First-principles data

formula & space group & case & method & remark & result & experimental value \\
\hline
trigonal InGaAs2 & P3m1, no. 156 & ε_biax = -1.5% in the (0001) plane, all other strains zero & GGA-PBEsol & without LO-TO splitting & highest Γ-point phonon frequency 255 cm-1 & - \\
rhombohedral sodium niobate & R3c, no. 161 & -1.5% [0001] uniaxial strain & GGA-PBE & - & mean atomic volume 12.2 Å3/atom & unstrained NaNbO3 (R3c): volume = 11.93 Å³/atom (84 K, diffraction) \\
tetragonal SmCo4In2Si4 & I-42m, no. 121 & - & GGA-PBE & - & heat of formation -0.47 eV/atom & - \\
Ga4SeS3 & - & 2D sheet, uniaxial strain εyy = -1.6%, y in-plane and ⊥ shortest lattice vector & r²SCAN & doubtful & direction-averaged hole mass mh (harmonic mean) 2.987 mₑ & - \\
tetragonal TiWTe8 & P422, no. 89 & ε_biax = +1.2% in the (001) plane & GGA-PBEsol & - & mean atomic volume 28.5 Å3/atom & - \\
CrMoO6 & P4/mmm & - & GGA-PBEsol & - & heat of formation -1.60 eV/atom & - \\
cubic KCuWCl6 & F-43m, no. 216 & - & SevenNet-0 (machine-learned potential) & without LO-TO splitting & highest Γ-point phonon frequency 346 cm-1 & - \\
hexagonal AlBN2 & P-62m, no. 189 & pressurized to 4 GPa & HSE06@PBE & - & calculated band gap Eg 3.21 eV & - \\